Calculated properties

La2YScO6 in R3
functional: HISS
v$_t$ (polycrystal): 3.126 km/s
Debye temperature from elastic constants: 422.5 K

Al$_2$GaInP$_2$Sb$_2$ in #3
functional: HSE06
theoretical band gap E$_g$: 0.9 eV

Li$_2$O in #136, -2.4% biaxial strain in the (110) plane
functional: r2SCAN+D3(BJ)-ATM
atomic volume: 9 Å³ per atom
experiment: unstrained Li2O (Fm-3m): volume 8.18 Å³/atom (diffraction)

GaInSTe$_2$ in #9
functional: GGA-PBEsol
wavenumber of the lowest-lying optical phonon at the Brillouin zone centre (negative if imaginary): 35.61 cm-1

BaGeNi in #129
functional: r²SCAN
atomic volume: 28 Å³ per atom
experiment: BaGeNi (Pnma): volume 25.03 Å³/atom (293 K, diffraction)

AgCu$_4$Nb in #216, on the lattice of NbRuCu4
functional: WC
D(E) averaged from about 0.2 eV below to about 0.2 eV above E$_F$: 0.445 states/eV per atom

Ca4MgTe5 in Immm, -1% biaxial strain in the (001) plane
functional: HISS
theoretical band gap E$_g$: 2.7 eV

Al$_3$CoCuNi in #156
functional: GGA-PBEsol
wavenumber of the lowest-lying optical phonon at the Brillouin zone centre (negative if imaginary): 127.0 cm-1
phonon-limited basal-plane resistivity at 300 K: 8.396 μΩ-cm
phonon contribution to the c-axis resistivity at 300 K: 10.02 μΩ-cm
electron-phonon coupling parameter: 0.209
average distance an electron travels between collisions at 300 K: 17.42 nm

Ga7P5As2 in R3m, on the lattice of In7P5As2
functional: GGA-PBEsol
theoretical band gap E$_g$: 0.0 eV

Ag$_2$BaS$_4$Sn in #23
functional: GGA-PBEsol
ΔE$_f$: -0.8 eV/atom

AsAuO$_2$ in #11
functional: GGA-PBEsol
remark: doubtful
electron effective mass m*: 0.65 m₀

AuNaTe in #216
functional: GGA-PBEsol
longitudinal sound speed in the polycrystalline material: 3.234 km/s
v$_t$ (polycrystal): 1.679 km/s
Debye temperature from elastic constants: 192.8 K

N$_4$RuTiW$_2$ in #38
functional: PET-OMAD-S (machine-learned potential)
remark: without LO-TO splitting
ω$_{max}$(Γ): 645 cm-1

AgAlMnTe$_3$ in #8
functional: r2SCAN+rVV10
remark: not the ground state; doubtful
direction-averaged hole mass m$_h$ (harmonic mean): 0.283 m₀

SnTe in #62, -3% biaxial strain in the (100) plane
functional: LDA
D(E) averaged from about 0.2 eV below to about 0.2 eV above E$_F$: 0.090 states/eV per atom
strain-induced change in total energy: 17.73 meV atom⁻¹
average in-plane stress (σ$_{xx}$ + σ$_{yy}$)/2 (tensile > 0): -3.237 GPa

Ge$_2$HfSi$_2$Ti in #5
functional: WC
remark: doubtful: it includes the strain energy of another functional's geometry
ΔE$_f$: -0.5 eV/atom

MgPSbSn in #24
functional: PET-OMAD-S (machine-learned potential)
arithmetic mean of the Voigt and Reuss shear moduli: 18.02 GPa
polycrystalline Young's modulus (Hill): 47.60 GPa
polycrystalline Poisson's ratio ν (Hill average): 0.321
longitudinal sound speed in the polycrystalline material: 4.014 km/s
v$_t$ (polycrystal): 2.062 km/s
Debye temperature from elastic constants: 223.9 K

As$_2$KTa in #122
functional: rSCAN
theoretical band gap E$_g$: 0.8 eV

CaScP in P4/nmm
functional: HSE06
remark: doubtful: it includes the strain energy of another functional's geometry
ΔE$_f$: -1.0 eV/atom

BaSrBi2O2S3 in Cm
functional: OFR2
remark: doubtful
electron effective mass m*: 0.48 m₀

GeO$_4$Zr in #65, -3% biaxial strain in the (001) plane
functional: r²SCAN
theoretical smallest direct gap: 2.120 eV

SiGe3O8 in P-4
functional: r²SCAN
theoretical smallest direct gap: 4.964 eV

Bi$_2$GeIn$_2$ in #12
functional: GGA-PBEsol
atomic volume: 27 Å³ per atom

Ru$_3$Ti in #221
functional: r²SCAN
atomic volume: 14 Å³ per atom